{"compound": "cubic K3SF", "space_group": "Pm-3m", "method": "PET-OMat-S (machine-learned potential)", "Hill shear modulus [GPa]": 14.57, "modulus of elasticity (Hill average) [GPa]": 36.16, "elastic constant C11 [GPa]": 55.01, "elastic constant C12 [GPa]": 7.35, "elastic constant C44 [GPa]": 10.37, "VRH Poisson's ratio": 0.241}
{"compound": "N-niobia", "system": "(001) biaxial strain, ε = +2%", "method": "DFT-HSE06", "atomic volume [Å3/atom]": 14.4, "lab value": "unstrained Nb2O5 (C2/c): volume = 11.91 Å³/atom (diffraction)"}
{"compound": "monoclinic ordered Ga0.5In1.5NSb", "space_group": "Pm", "system": "+2.4% [001] uniaxial strain", "method": "DFT-r2SCAN", "uniaxial stress (tension positive) [GPa]": 0.801}
{"compound": "monoclinic C14H18Au2Cl4N2", "space_group": "C2/m", "system": "(001) biaxial strain, ε = -0.75%", "method": "rVV10", "hole eff. mass (directional harmonic avg.) [mₑ]": 1.190, "strain energy per atom [meV/atom]": 0.143, "average in-plane normal stress (+ tensile, − compressive) [GPa]": -0.258}
{"compound": "rhombohedral K4HgP2", "space_group": "R-3m", "system": "(11-20) biaxial strain, ε = +0.5%", "method": "HSE06@PBE", "calculated bandgap energy [eV]": 1.56}
{"compound": "Ta4Nb7", "space_group": "P-1", "system": "at 6 GPa", "method": "DFT-r2SCAN", "N(E) within ~0.4 eV of EF [states/eV per atom]": 1.323}
{"compound": "cubic Rh3Co", "space_group": "Pm-3m", "method": "DFT-r2SCAN", "N(E) within ~0.2 eV of EF [states/eV per atom]": 0.995, "average electron speed at the Fermi level [10⁵ m/s]": 4.056, "spin polarization near the Fermi level [%]": -33.96, "highest spin magnetic moment among all atomic sites [Bohr magnetons]": 2.265}
{"compound": "RbAgPtF6", "space_group": "P312", "method": "PET-MAD-S 1.6 (machine-learned potential)", "compression modulus [GPa]": 24}
{"compound": "trigonal Ga2Al2NP3", "space_group": "P3m1", "system": "-1.5% [0001] uniaxial strain", "method": "DFT-r2SCAN", "strain energy per atom [meV/atom]": 2.628, "uniaxial stress (tension positive) [GPa]": -3.091}
{"compound": "orthorhombic LuVPO", "space_group": "Pmma", "system": "in the unit cell of LuVAsO", "method": "r²SCAN+D3(BJ)", "highest spin magnetic moment among all atomic sites [Bohr magnetons]": 2.083}
{"compound": "CoAu2In", "space_group": "Pmmm", "method": "HSE03", "net magnetization [μB per atom]": 0.00}
{"compound": "tetragonal MnRu2In3", "space_group": "P4/mmm", "system": "in the unit cell of MnCo2In3", "method": "DFT-r2SCAN", "N(E) within ~0.2 eV of EF [states/eV per atom]": 0.670, "spin polarization near the Fermi level [%]": -10.35, "highest spin magnetic moment among all atomic sites [Bohr magnetons]": 3.620, "orbital moment m_orb of the most strongly magnetic element [Bohr magnetons]": 0.018}